DFT results

Fe2P [P4/nmm]
functional: GGA-PBE
magnetic moment: 0.92 Bohr magnetons per atom
measured: Fe2P (P-62m): net moment 0.98 μB/atom (by magnetisation measurements, on a single crystal)

TiCoAl2 [Fm-3m], on the lattice of FeCoAl2
functional: GGA-PBE
magnetic moment: 0.32 Bohr magnetons per atom